| formula | space group | system | functional | remark | result | experiment |
|---|---|---|---|---|---|---|
| w-BN | P63mc | - | mBJ | - | calculated band gap 6.72 eV | BN (hexagonal, P63/mmc): band gap 5.9 eV |
| InSc2AlN4 | P-4m2 | biaxially strained by +0.75% in the (001) plane | r2SCAN | - | energy relative to the unstrained cell 0.538 meV/atom; mean in-plane stress, positive in tension 0.862 GPa | - |
| GaB3N3P | P3m1 | lattice parameters set to AlB3N3P values | HSE06@PBE | - | calculated smallest direct gap 1.762 eV | - |
| Au2Pb | Fd-3m | - | WC | - | volume 21.3 Å³ per atom | volume 20.75 Å³/atom (diffraction) |
| Nb3VC2N2 | Cm | - | PET-OMat-S (machine-learned potential) | - | volume 10.9 Å³ per atom | - |
| rhombohedral tungsten disulphide | - | biaxially strained by -2.25% in the (0001) plane | GFN1-xTB (tight binding) | - | hole mass (harmonic mean over directions) 0.705 m_e; energy relative to the unstrained cell 13.54 meV/atom; mean in-plane stress, positive in tension -5.923 GPa | WS2 (single-layer 2H, P63/mmc): hole mass 0.45 m_e (monolayer, doped, 85 K, ARPES) |
| Sn7Ge3Si6 | Pm | biaxially strained by -1.5% in the (010) plane | r2SCAN | - | calculated band gap 0.00 eV | - |
| Bi2SbS3 | P-3m1 | - | PBE | doubtful | density of states at the Fermi level 0.524 states/eV per atom | - |